Within PET-MAD-S 1.6 (machine-learned potential), LuHfNbAl (Pmm2, No. 25) is found to have an enthalpy of formation of -0.08 eV atom⁻¹. Within HSEsol, VSn2S5Se (P3m1) (remark: doubtful: the cells may be in different spin or electronic states, so their differences needn't come from the stated change) is found to have a total magnetic moment per atom of 0.12 μB/atom. ordered Al0.5In0.5N (Pmma, No. 51) was studied in rev-vdW-DF2, where its theoretical band gap equals 0.65 eV. Measurements on Al0.5In0.5N (alloy, wurtzite, P63mc) find an optical gap of 2.56 eV (film, sputtered on sapphire, degenerate n-type 10^20-10^21 cm-3, Burstein-Moss shifted). InBi3Te3 (R3m, No. 160) (+2% biaxial strain in the (0001) plane) was studied in GFN1-xTB (tight binding), where its average volume per atom equals 30.8 Å³/atom. Within SevenNet-l3i5+D3(BJ) (machine-learned potential), AgBiO2 (R-3m) is found to have an average volume per atom of 18.5 Å³/atom. Within SevenNet-l3i5 (machine-learned potential), MgCdZnO3 (P-3m1, No. 164) (+1% biaxial strain in the (11-20) plane) is found to have an average volume per atom of 11.2 Å³/atom. Within MACE-MPA-0 (machine-learned potential), Ru5Pt3 (P-6m2, No. 187) (+2.4% biaxial strain in the (0001) plane) is found to have a ΔE vs. the undeformed cell of 29.27 meV atom⁻¹ and a ⟨σ_∥⟩ (tension positive) of 12.54 GPa. Within DFT-PBEsol, NaCrO2 (C2/m) (on the lattice of NaVO2) is found to have an average nearest-neighbor distance of 2.080 Å and an average Cr-site bond length (6 nearest neighbors) of 1.999 Å. Within GFN1-xTB (tight binding), Ga6SbAs5 (P3m1, No. 156) is found to have an average volume per atom of 24.9 Å³/atom. ordered Cd0.8Hg0.2Te (Imm2, No. 44) (+1.5% uniaxial strain along [100]) was studied in Stillinger-Weber (force field), where its ΔE vs. the undeformed cell equals 1.198 meV atom⁻¹ and its longitudinal stress in uniaxial tension (+) or compression (−) equals 0.753 GPa. Within DFT (r2SCAN), a two-dimensional structure of germanium(IV) sulfide (+3% uniaxial strain in its plane, at right angles to a shortest lattice vector) is found to have a conduction band minimum below the vacuum level of 4.41 eV. diamond-cubic elemental tin was studied in DFT (r2SCAN), where its arithmetic mean of the Voigt and Reuss shear moduli equals 25.47 GPa, its isotropic Young's modulus in the Voigt–Reuss–Hill (VRH) scheme equals 63.95 GPa, its c11 equals 67.55 GPa, its c12 equals 31.59 GPa, its c44 equals 32.17 GPa and its VRH Poisson's ratio equals 0.255. Experimentally, Sn (Fd-3m) has a C11 of 69.1 GPa (α (diamond cubic)), a C12 of 29 GPa (diamond) and a C44 of 36.2 GPa (gray tin, 300 K). Experimentally, Sn (I41/amd) has a Young's modulus of 50 GPa (293 K, annealed) and a Poisson's ratio of 0.36. Experimentally, Sn (β, I41/amd) has a shear modulus of 18.4 GPa (293 K). Within DFT-PBEsol, ordered Zr0.5Ti0.5O2 (P21/m, No. 11) is found to have a length of lattice vector a of 5.273 Å, a cell length b of 3.376 Å, a length of lattice vector c of 7.424 Å, a density of 5.255 g/cm^3, an average nearest-neighbor distance of 1.975 Å and a conventional unit cell angle β of 103.8 °. Experiment gives Zr0.5Ti0.5O2 (orthorhombic, Pbcn) a density of 5.15 g/cm³ (theoretical density from unit cell). In2Al5BN8 (P3m1, No. 156) (at 3 GPa) was studied in DFT-PBE, where its average volume per atom equals 11.2 Å³/atom. Pt3Fe (Cmmm, No. 65) (+1.5% biaxial strain in the (001) plane) was studied in LDA (VWN), where its density of electronic states g(E) within roughly 0.2 eV on either side of the Fermi level equals 1.050 states/eV per atom, its degree of spin polarisation around E_F equals -33.70 % and its largest atomic spin magnetic moment equals 3.092 μ_B. In the lab, unstrained Pt3Fe (Cu3Au type, Pm-3m) shows an ordered moment of 3.3 μB (for Fe, 0 K, saturation moment). Ga6N5P (Cm, No. 8) (+4.5% biaxial strain in the (001) plane) was studied in MS2 (remark: doubtful: the gap is so narrow that the bands may be crossed or inverted), where its theoretical band gap equals 0.10 eV. LaScTiBiO6 (Pm) was studied in rSCAN (remark: doubtful: it includes the strain energy of another functional's geometry), where its enthalpy of formation equals -3.00 eV atom⁻¹. NaLi2CuZrSe4 (P-42m, No. 111) was studied in DFT-PBE, where its CBM effective mass equals 0.90 m_0. Within DFT (r2SCAN), Pb2HfSnO6 (P4mm) (remark: doubtful: it includes the strain energy of another functional's geometry) is found to have an enthalpy of formation of -2.28 eV atom⁻¹. Within DFT (r2SCAN), Ba3HfTi2O9 (Pmm2) (+0.8% uniaxial strain along [010]) is found to have a maximum first-shell O–neighbour separation r_max of 2.124 Å and an average strain perpendicular to the loading direction of -0.227 %. Rh3Ge (Pm-3m, No. 221) was studied in DFT-PBE (remark: without LO-TO splitting), where its highest phonon wavenumber at q = 0 (without LO–TO splitting) equals 222 cm^-1. Within DFT-PBE, Ge2Sn2SeTe3 (P4/mmm, No. 123) is found to have an average volume per atom of 28.9 Å³/atom. Au2PbSnO4 (P-3m1, No. 164) was studied in MACE-MPA-0 (machine-learned potential), where its arithmetic mean of the Voigt and Reuss shear moduli equals 22.96 GPa, its isotropic Young's modulus in the Voigt–Reuss–Hill (VRH) scheme equals 61.72 GPa, its c11 equals 91.56 GPa, its c12 equals 46.79 GPa, its c13 equals 44.33 GPa and its c33 equals 151.0 GPa. Within DFT (r2SCAN), a two-dimensional structure of PdTiMoSe6 is found to have a theoretical band gap of 0.00 eV. Al4NP3 (R3m, No. 160) was studied in DFT-PBE, where its direction-averaged hole mass m_h (harmonic mean) equals 0.359 m_0, its arithmetic mean of the Voigt and Reuss shear moduli equals 43.65 GPa, its isotropic Young's modulus in the Voigt–Reuss–Hill (VRH) scheme equals 113.2 GPa, its c11 equals 144.9 GPa and its c12 equals 68.70 GPa. AlB3N4 (Pm, No. 6) (-1% uniaxial strain along [100]) was studied in GFN1-xTB (tight binding), where its ΔE vs. the undeformed cell equals 0.934 meV atom⁻¹ and its longitudinal stress in uniaxial tension (+) or compression (−) equals -3.700 GPa. Within DFT-PBEsol, IrAl3 (Pm-3m, No. 221) is found to have a frequency of the lowest Γ-point optical mode (negative values denote imaginary frequencies) of 135.4 cm^-1. Within LAK, ordered Zr0.5Ti0.5As (P-6m2, No. 187) (P-6m2 order with 9% unlike pairs) (remark: doubtful: it includes the strain energy of another functional's geometry) is found to have a relative energy vs. the P-6m2 ordering with 27% heteroatomic pairs of 4.154 meV atom⁻¹. Within PW91, TaRuN2 (P-6) (remark: doubtful: it includes the strain energy of another functional's geometry) is found to have an enthalpy of formation of -0.33 eV atom⁻¹. sodium rhenate(VII) (I41/a, No. 88) (+3.6% biaxial strain in the (001) plane, other dimensions held) was studied in DFT-PBEsol, where its static dielectric constant ε_0 equals 11.0. Within DFT-PBEsol, MnTiN2 (P63/mmc, No. 194) (remark: not the ground state) is found to have an average volume per atom of 8.7 Å³/atom. MgS (P63mc) (-2% biaxial strain in the (0001) plane) was studied in PBE+D3(BJ), where its ΔE vs. the undeformed cell equals 5.982 meV atom⁻¹ and its ⟨σ_∥⟩ (tension positive) equals -2.151 GPa.